[PBE+D3(BJ)] Ti2Sn2S7Se (space group P3m1, #156), -1.6% uniaxial strain along [1-100]: E(ε) − E(0) = 2.276 meV/atom, tension-positive uniaxial stress = -2.070 GPa
[PBE0@PBE] GeSiO4 (space group P321, #150): computed minimum direct energy gap = 6.612 eV
[DFT-PBEsol] TiIrO4 (space group Cmmm, #65), +1% uniaxial strain along [001]: density of states within about 0.2 eV of the Fermi energy = 0.374 states/eV per atom, E(ε) − E(0) = 1.324 meV/atom
[PBE+D3(BJ)] high quartz (silica), +1.5% biaxial strain in the (10-10) plane: m_e* = 0.52 m₀; vs experimental value: SiO2 (amorphous): electron mass 0.5 m_e (film, tunnelling effective mass, thermally grown thin oxide, Fowler-Nordheim tunnelling)
[PET-MAD-S 1.6+D3(BJ) (machine-learned potential)] anti-litharge copper iodide (remark: without LO-TO splitting): top zone-centre optical mode = 162 cm-1; vs experimental value: CuI (F-43m): highest zone-centre phonon 133 cm⁻¹ (single crystal, 80 K, Raman)
[MACE-MPA-0+D3(BJ) (machine-learned potential)] Al5As4Sb (space group R3m, #160) (remark: without LO-TO splitting): top zone-centre optical mode = 375 cm-1
[GFN1-xTB (tight binding)] SnSi3C4 (space group Amm2, #38), +0.8% uniaxial strain along [100]: cell volume per atom = 11.7 Å³ per atom
[DFT-PBE] GaAlO3 (space group R-3, #148), +0.75% biaxial strain in the (0001) plane: E(ε) − E(0) = 1.435 meV/atom, average in-plane stress (tensile positive) = 3.548 GPa
[DFT-PBEsol] scandium monotelluride (ScTe) (space group P6_3/mmc, #194), +1% uniaxial strain along [0001] (remark: doubtful: the average over energy may be far from the value at the Fermi level itself, and can even change the other way): density of states within about 0.2 eV of the Fermi energy = 0.574 states/eV per atom
[HSE06@PBE] PtZrSSe3, sheet, -1.5% biaxial strain in its plane: computed minimum direct energy gap = 1.628 eV
[vdW-DF-cx] SrPbO3 (space group I4/mcm) (remark: doubtful: it includes the strain energy of another functional's geometry): E_f = -1.86 eV/atom; vs experimental value: SrPbO3 (Pnma): formation enthalpy -949.4 kJ/mol, or -1.968 eV/atom (powder, 298.15 K, isoperibol solution calorimetry in 6M HCl)
[PBE+D3(BJ)] ZrSiSe (space group P4/nmm), on the lattice of ZrSiTe: average distance from each atom to its closest neighbor = 2.761 Å, average Se-site bond length (4 nearest neighbors) = 2.828 Å
[PET-MAD-S 1.6 (machine-learned potential)] Li2BiNbO6 (space group R-3, #148), -1% biaxial strain in the (0001) plane: E(ε) − E(0) = 1.645 meV/atom, average in-plane stress (tensile positive) = -2.372 GPa
[DFT-PBE] FeCo2Ni (space group P4/mmm, #123): E_f = 0.02 eV/atom
[DFT-PBEsol] VCrCl6, sheet, -1% uniaxial strain in its plane, at right angles to a shortest lattice vector (remark: doubtful: the cells may differ in a second way, such as a distortion that only some of them made, so their differences needn't come from the stated change): average distance from each atom to its closest neighbor = 2.320 Å, distance between the outermost atomic planes = 2.711 Å, smallest first-neighbour distance of chlorine = 2.318 Å, longest Cl–neighbour distance in the first coordination sphere = 2.367 Å, in-plane lateral strain = 0.718 %
[DFT (LDA)] Mg4ZnO5 (space group Immm, #71), on the lattice of Mg4CdO5: directionally averaged hole effective mass (harmonic mean) = 2.226 m₀
[DFT-PBE] Ga3AlN4 (space group P3m1, #156): cell volume per atom = 11.8 Å³ per atom
[WC] Nb2CN (space group R-3m, #166): computed energy gap = 0.00 eV
[DFT-PBEsol] wurtzite lithium bromide, -3% uniaxial strain along [1-100]: lowest zone-centre optic mode frequency (negative when imaginary) = 37.36 cm-1, ⟨ε_∞⟩ = 2.857, static refractive index n(0) averaged over directions = 1.690; vs experimental value: unstrained LiBr (Fm-3m): electronic permittivity 3.17, refractive index 1.784 (at 589 nm, 298 K)
[SevenNet-0 (machine-learned potential)] NbZrTi2O8 (space group Imm2): bulk modulus B_0 = 189 GPa
[DFT (r2SCAN)] CsAu4Se3 (space group P4/mmm) (remark: doubtful: it includes the strain energy of another functional's geometry): E_f = -0.10 eV/atom
[DFT (LDA)] In4Ga4SSe7 (space group P3m1): directionally averaged hole effective mass (harmonic mean) = 0.131 m₀
[PET-OMat-S (machine-learned potential)] Si4GeSn3 (space group Cm, #8), +1.2% biaxial strain in the (001) plane: E(ε) − E(0) = 2.315 meV/atom, average in-plane stress (tensile positive) = 1.133 GPa
[LDA (VWN)] Fe3CoPtNi (space group P4mm), +1% biaxial strain in the (001) plane: density of states within about 0.2 eV of the Fermi energy = 1.037 states/eV per atom, spin polarization near the Fermi level = -62.18 %, largest local magnetic moment (spin contribution) = 2.699 μB